First-principles data

| Compound | Space group | Theory | Result | lab value |
|---|---|---|---|---|
| IrNiSi | F-43m | r2SCAN | electronic DOS in a window of about ±0.2 eV centered on the Fermi energy 0.763 states/eV per atom; Fermi velocity averaged over the Fermi surface 3.794 10⁵ m/s | - |
| TaC | F-43m | r2SCAN | cell volume per atom 14 Å³/atom | TaC (Fm-3m): volume 11.04 Å³/atom (diffraction) |